DFT results

optB86b-vdW gives 1T-ZrS2 in P-3m1 an average volume per atom of 22.4 Å³ per atom.
r2SCAN meta-GGA gives orthorhombic La₃InTe₆ in Pnnm an average volume per atom of 33.7 Å³ per atom.
As measured, BaSF (C2/m) has a volume of 22.68 Å³/atom (293 K, diffraction). r²SCAN+rVV10 gives BaSF in C2/m an average volume per atom of 22.4 Å³ per atom.
r2SCAN meta-GGA gives tetragonal Gd₂Ti₂O₅Te₂ in I4/mmm an average volume per atom of 18.6 Å³ per atom.
r²SCAN+rVV10 gives monoclinic TlNb₁₂As₄Te₁₂ in Cm an average volume per atom of 23.3 Å³ per atom.
r2SCAN meta-GGA predicts that cubic Os₃Ge₇ in Im3̄m has an average volume per atom of 16.6 Å³ per atom.
r²SCAN+rVV10 gives tetragonal SrAsBr in P4/nmm an average volume per atom of 26.4 Å³ per atom.
r2SCAN meta-GGA predicts that monoclinic Li₃LuCl₆ in C2 has an average volume per atom of 21.7 Å³ per atom.
r2SCAN meta-GGA gives orthorhombic RbSn₃As₃ in Pnma an average volume per atom of 31.4 Å³ per atom.
r2SCAN meta-GGA gives triclinic Li₄Bi₂O₅ in P1̄ an average volume per atom of 12.9 Å³ per atom.
r2SCAN meta-GGA predicts that monoclinic Ba₂NdAlO₅ in P2₁ has an average volume per atom of 16.8 Å³ per atom.
Measurements on BaCuBi (P63/mmc) find a volume of 30.43 Å³/atom (diffraction). DFT (PBEsol) predicts that hexagonal BaCuBi in P6₃/mmc has an average volume per atom of 29.6 Å³ per atom.
r²SCAN+rVV10 predicts that tetragonal Pt₂ZnGa in P4/mmm has an average volume per atom of 14.2 Å³ per atom.
Measurements on Sr2Pb2CuFeO6 (Pnc2) find a volume of 15.34 Å³/atom (diffraction). r²SCAN+U gives orthorhombic Sr₂Pb₂CuFeO₆ in Pnc2 an average volume per atom of 15.5 Å³ per atom.
r²SCAN+rVV10 gives orthorhombic Y₃Si₄ in Cmcm an average volume per atom of 20.4 Å³ per atom.
r2SCAN meta-GGA predicts that orthorhombic Sr₂Cu₂In in Immm has an average volume per atom of 25.5 Å³ per atom.